LDA run on HfZrSi2O8 in I-4m2, +3% biaxial strain in the (001) plane, other dimensions held finished: frequency of the lowest Γ-point optical mode (negative values denote imaginary frequencies) = 167.3 cm⁻¹
B3LYP run on Na2TaNbO6 in P4/mmm finished: computed smallest direct gap = 3.613 eV
PBE+D3(BJ) run on trigonal HfZrS4 in P-3m1, #164 finished: frequency of the lowest Γ-point optical mode (negative values denote imaginary frequencies) = 29.60 cm⁻¹, average ε_∞ = 9.588, isotropically averaged refractive index n(λ → ∞) = 3.096
PBE run on rhombohedral CdB2ZrO6 in R-3, #148, -1% biaxial strain in the (0001) plane finished: a = 4.896 Å, lattice parameter c = 16.15 Å, density ρ = 4.774 g/cm3, ⟨d_NN⟩ = 1.552 Å, minimum first-shell distance around O = 1.383 Å, maximum first-shell bond length around oxygen = 1.383 Å
PBE+D3(BJ) run on trigonal Hf3Ti2Se6Te4 in P3m1, #156 finished: a = 3.692 Å, lattice parameter c = 31.26 Å, density ρ = 7.269 g/cm3, ⟨d_NN⟩ = 2.686 Å
PBE run on SnSe, 2D slab, +1.2% biaxial strain in its plane (remark: without LO-TO splitting) finished: highest Γ-point phonon frequency = 196 cm⁻¹
PBE+D3(BJ) run on trigonal Ti2Pt3Se10 in P-3m1, #164, -1.5% biaxial strain in the (11-20) plane, other dimensions held finished: ⟨d_NN⟩ = 2.520 Å, minimum first-shell distance around Ti = 2.559 Å, maximum first-shell bond length around titanium = 2.587 Å
PBE run on orthorhombic MgSc2V2Cd in Cmmm, #65, +2.4% biaxial strain in the (001) plane finished: average volume per atom = 20 A^3/atom
PBE run on orthorhombic Pb3C2Ge in C2221, #20 finished: N(E) within ~0.4 eV of E_F = 0.174 states/eV per atom
PBEsol run on tetragonal Y2VPO8 in I-4m2, #119, -2% biaxial strain in the (001) plane finished: computed smallest direct gap = 3.022 eV
PBE run on cubic Ba2BiTaO6 in Fm-3m, #225 finished: density ρ = 7.761 g/cm3, ⟨d_NN⟩ = 2.245 Å, a = 8.666 Å, average of the 12 shortest interatomic distances from the Ba site = 3.069 Å
HSE06@PBE run on GeBiSbTe4, sheet, +0.5% biaxial strain in its plane (remark: doubtful) finished: electron affinity = 4.6 eV
AM05 run on L10-ordered MnGa, at 9 GPa finished: N(E) within ~0.2 eV of E_F = 0.476 states/eV per atom, average Fermi velocity = 5.111 10⁵ m/s, spin polarisation in the vicinity of the Fermi level = -27.11 %, largest local magnetic moment (spin contribution) = 2.410 μB
Buckingham (force field) run on TiO2-II in Pbcn (remark: without LO-TO splitting) finished: highest Γ-point phonon frequency = 844 cm⁻¹ [measured: TiO2 (rutile, P42/mnm): highest zone-centre phonon = 826 cm⁻¹ (B2g, highest Raman-active mode)]
PBE run on Zr4SSe7, 2D slab, +3% biaxial strain in its plane finished: electron affinity = 5.1 eV
GFN1-xTB (tight binding) run on monoclinic Al2PAs in Cm, #8 finished: Voigt–Reuss–Hill shear modulus = 33.17 GPa, E_Hill = 85.74 GPa, Voigt-Reuss-Hill Poisson ratio ν_VRH = 0.293, empirical-model Hv = 5.008 GPa, isotropic aggregate V_P = 6.050 km/s, transverse elastic wave velocity in the polycrystal = 3.276 km/s
rev-vdW-DF2 run on SnGe2C in P3m1 finished: N(E) within ~0.2 eV of E_F = 0.440 states/eV per atom, average Fermi velocity = 6.409 10⁵ m/s
PBEsol run on monoclinic GaAlO3 in C2/m, #12 finished: a = 12.12 Å, lattice parameter b = 3.000 Å, lattice parameter c = 5.718 Å, density ρ = 4.756 g/cm3, ⟨d_NN⟩ = 1.809 Å, conventional unit cell angle β = 103.5 degrees
MACE-MPA-0 (machine-learned potential) run on CuPt-ordered InGaSb2 in R3m, at 4 GPa finished: frequency of the lowest Γ-point optical mode (negative values denote imaginary frequencies) = 31.89 cm⁻¹
PET-OMat-S (machine-learned potential) run on AlB2-type WB2 finished: E_form = -0.1 eV atom⁻¹
SevenNet-l3i5 (machine-learned potential) run on tetragonal Ca2CdZnS4 in P4/mmm, #123 finished: average volume per atom = 21 A^3/atom
PBE run on monoclinic Sn2GeSi3N8 in Pm, #6, -2.4% uniaxial strain along [001] (remark: doubtful) finished: direction-averaged hole mass m_h (harmonic mean) = 2.187 mₑ
optB88-vdW run on monoclinic Fe2Co3PtNi6 in Pm, #6, -2% biaxial strain in the (010) plane finished: computed E_g = 0.0 eV
PBE+SOC run on Sc2Se2Te, 2D slab, +1.2% biaxial strain in its plane finished: electron affinity = 4.6 eV
CHGNet 0.3.0 (machine-learned potential) run on tetragonal Sr2MnSnO6 in P4/mmm, #123 (remark: not the ground state) finished: frequency of the lowest Γ-point optical mode (negative values denote imaginary frequencies) = -229.8 cm⁻¹
MACE-MPA-0 (machine-learned potential) run on orthorhombic CdZnSnO4 in Imma, #74 finished: Voigt–Reuss–Hill shear modulus = 49.69 GPa, E_Hill = 131.6 GPa
PET-OMat-S+D3(BJ) (machine-learned potential) run on hexagonal perovskite RbNiCl3 finished: average volume per atom = 24 A^3/atom [measured: volume = 24.74 Å³/atom (diffraction)]
PBE+D3(BJ) run on 2H-NbS2, at 4 GPa finished: ΔV/V_0 = -6.180 %
LDA run on cubic Li3Sb (remark: without LO-TO splitting) finished: highest Γ-point phonon frequency = 352 cm⁻¹
PBE run on HfZrSe4, 2D slab, +1.2% uniaxial strain in its plane, at right angles to a shortest lattice vector finished: IP = 5.5 eV
PBE run on trigonal NbWMo2Se8 in P3m1, #156, at 6 GPa (remark: doubtful) finished: N(E) within ~0.4 eV of E_F = 0.211 states/eV per atom
PBE+D3(BJ) run on α-SnO in P4/nmm, #129, -3.6% biaxial strain in the (001) plane finished: a = 3.699 Å, lattice parameter c = 4.837 Å, density ρ = 6.758 g/cm3, ⟨d_NN⟩ = 2.210 Å, minimum first-shell distance around O = 2.210 Å, maximum first-shell bond length around oxygen = 2.210 Å [measured: unstrained SnO (litharge type (B10), P4/nmm): a = 3.793 Å; unstrained SnO (tetragonal, P4/nmm): density = 6.45 g/cm³ (298 K)]